{"compound": "SnCdLi2Te3Se", "space_group": "Cm", "method": "r2SCAN meta-GGA", "volume [Å³ per atom]": 31.1}
{"compound": "Ca2Ag8ZnHg", "space_group": "P-6m2", "method": "HSE06 hybrid DFT", "volume [Å³ per atom]": 21.5}
{"compound": "MoGaSb", "space_group": "I4mm", "method": "PET-OMAD-S (machine-learned potential)", "volume [Å³ per atom]": 16.9}
{"compound": "Zn6CdPbSe8", "space_group": "P-42m", "method": "r2SCAN meta-GGA", "volume [Å³ per atom]": 25.3}
{"compound": "Hf2Te5Se", "space_group": "Pm", "method": "rVV10", "volume [Å³ per atom]": 29.0}
{"compound": "HfZrCo4", "space_group": "F-43m", "method": "DFT-LDA", "volume [Å³ per atom]": 12.6}
{"compound": "VRuPtPd", "space_group": "Pmmm", "method": "r2SCAN meta-GGA", "volume [Å³ per atom]": 14.0}
{"compound": "LuLaO3", "space_group": "P-6m2", "method": "PET-OMat-S+D3(BJ) (machine-learned potential)", "volume [Å³ per atom]": 19.7}
{"compound": "SnSrBa", "space_group": "F-43m", "method": "DFT-LDA", "volume [Å³ per atom]": 42.9}
{"compound": "SnPb3Se4", "space_group": "R-3m", "method": "DFT (PBEsol)", "volume [Å³ per atom]": 27.8}
{"compound": "pyrite PtN2", "system": "uniaxially strained by +1.5% along [001]", "method": "DFT (PBEsol)", "volume [Å³ per atom]": 9.3}
{"compound": "WSe2O", "space_group": "P4/mmm", "method": "r2SCAN meta-GGA", "volume [Å³ per atom]": 23.0}
{"compound": "AlGa3PAs3", "space_group": "Pmm2", "system": "uniaxially strained by -1.5% along [010]", "method": "r2SCAN meta-GGA", "volume [Å³ per atom]": 22.0}
{"compound": "Ca2GeTe2F2", "space_group": "P-4m2", "method": "PBEsol+SOC", "volume [Å³ per atom]": 22.8}
{"compound": "NbWMo4", "space_group": "Cmm2", "method": "HSE12", "volume [Å³ per atom]": 15.8}
{"compound": "ScZr4Al", "space_group": "Cmmm", "method": "PET-MAD-S 1.6 (machine-learned potential)", "volume [Å³ per atom]": 22.1}
{"compound": "MgPbSSe", "space_group": "C2/m", "method": "DFT (PBEsol)", "volume [Å³ per atom]": 22.9}
{"compound": "AlSc2LuN4", "space_group": "R3m", "method": "r2SCAN meta-GGA", "volume [Å³ per atom]": 11.1}
{"compound": "InIr2Ge", "space_group": "P4/mmm", "method": "MS-PBEl", "volume [Å³ per atom]": 15.4}
{"compound": "CdPb3Se4", "space_group": "C2/m", "method": "r2SCAN meta-GGA", "volume [Å³ per atom]": 27.8}
{"compound": "Sn3InRh2", "space_group": "Fmm2", "method": "HSE06 hybrid DFT", "volume [Å³ per atom]": 19.5}
{"compound": "InNaP2Se3S3", "space_group": "P1", "method": "rVV10", "volume [Å³ per atom]": 24.5}
{"compound": "L21 AlCu2Ti", "system": "ε_biax = +1% in the (110) plane", "measured": "unstrained AlCu2Ti (Fm-3m): volume 13.66 Å³/atom (diffraction)", "method": "r2SCAN-L", "volume [Å³ per atom]": 13.6}
{"compound": "NiCu5Pt2", "space_group": "I4/mmm", "system": "ε_biax = -1% in the (100) plane", "method": "PET-OMAD-S (machine-learned potential)", "volume [Å³ per atom]": 12.1}
{"compound": "TlY2RbS4", "space_group": "P-6m2", "method": "DFT (PBEsol)", "volume [Å³ per atom]": 25.7}
{"compound": "SnVZr", "space_group": "I4/mmm", "method": "HSE06 hybrid DFT", "volume [Å³ per atom]": 19.3}
{"compound": "HgZnPd4Ca4", "space_group": "C2/m", "method": "SOGGA", "volume [Å³ per atom]": 21.2}
{"compound": "Sn2GeSi", "space_group": "R3m", "system": "-1.5% biaxial strain in the (0001) plane", "method": "PET-OMAD-S (machine-learned potential)", "volume [Å³ per atom]": 27.1}
{"compound": "Mo2Ge", "space_group": "P-3m1", "method": "MS2", "volume [Å³ per atom]": 15.1}
{"compound": "Ga2In2STe2Se", "space_group": "Pm", "method": "HSE06+D3(BJ)", "volume [Å³ per atom]": 27.8}
{"compound": "PdNi2Sc9", "space_group": "Immm", "method": "HSE06 hybrid DFT", "volume [Å³ per atom]": 20.7}
{"compound": "TiZr2HfO8", "space_group": "Cmmm", "method": "DFT-LDA", "volume [Å³ per atom]": 11.8}